DFT results

α-Ga4GeO8, +1.5% uniaxial strain along [010] by PBEsol → volume per atom 11 A^3/atom; vs expt.: unstrained Ga4GeO8 (C2/m): volume 10.84 Å³/atom (diffraction)
SrSnO3 (Imma) by rigid-ion Morse (force field) → volume per atom 13 A^3/atom; vs expt.: SrSnO3 (Pnma): volume 13.13 Å³/atom (diffraction)
MnFeCo4Ga2 (P4/mmm, no. 123) by HSE06 → electronic density of states near the Fermi level (within about 0.2 eV) 0.531 states/eV per atom, spin polarisation of the electronic states near the Fermi level -58.25 %, largest local magnetic moment (spin contribution) 3.568 μB
SrMgSi4 (P6/mmm) by r²SCAN (remark: doubtful: two programs disagree under PBEsol) → average nearest-neighbour interatomic distance 2.659 Å, average distance from the Si site to the atoms in its nearest-neighbour shell 2.644 Å
L10 AuCu by PBEsol (remark: doubtful) → average Fermi velocity 9.291 10⁵ m/s
PbZn3SSe3 (Pmm2, no. 25) by r²SCAN (remark: doubtful) → orientationally averaged effective hole mass (harmonic average) 0.707 m_e
C2H3N (P21/c), at 6 GPa by rVV10 (remark: without LO-TO splitting) → ω_max(Γ) 3089 cm^-1; vs expt.: C2H3N (P21/c) at ambient pressure: highest zone-centre phonon 3000 cm⁻¹ (81 K, infrared transmission)
Cs2TlAlCl6 (P4/mmm) by LAK → electronic density of states near the Fermi level (within about 0.2 eV) 0.068 states/eV per atom
WFe2Ni (P4/mmm, no. 123), -0.8% biaxial strain in the (001) plane by PET-OMat-S (machine-learned potential) → volume per atom 12 A^3/atom
Rh5Al3 (Cmmm, no. 65) by PBEsol → electronic density of states near the Fermi level (within about 0.2 eV) 0.637 states/eV per atom, Voigt–Reuss–Hill shear modulus 85.67 GPa, Young's modulus E in the Hill approximation 227.8 GPa, Poisson's ratio (Hill) 0.330, polycrystalline longitudinal elastic wave velocity vl 6.049 km/s, S-wave velocity of the polycrystalline material 3.048 km/s
CaVO2 (C2/m, no. 12) by PBEsol+SOC → total magnetic moment per atom 0.0 μB per atom
PtNi3 (I4/mmm, no. 139) by EAM (force field) → elastic tensor component C44 103.8 GPa, Poisson's ratio (Hill) 0.350, polycrystalline longitudinal elastic wave velocity vl 4.739 km/s, S-wave velocity of the polycrystalline material 2.276 km/s, Debye temperature ΘD from the average sound velocity 338.0 K
Al4SnGeTe2 (I-4), +2.4% uniaxial strain along [110], other dimensions held by r²SCAN → me* 0.20 m_e
Ba3ZnN2O (P4/mmm) by r²SCAN (remark: doubtful) → orientationally averaged effective hole mass (harmonic average) 0.750 m_e
AlSe2 (Pa-3, no. 205) by rev-vdW-DF2 → volume per atom 20 A^3/atom
SbSe2 (C2) by HSE06+D3 → computed Eg 1.3 eV